Computed values

DFT (LDA) run on HgO (space group P3_221) finished: mean atomic volume = 14.3 Å^3/atom [experimental value: HgO (Imm2): volume 16.13 Å³/atom (diffraction)]
DFT-PBEsol run on Mg2HfBiO6 (space group R3), -2.4% biaxial strain in the (0001) plane finished: mean atomic volume = 11.6 Å^3/atom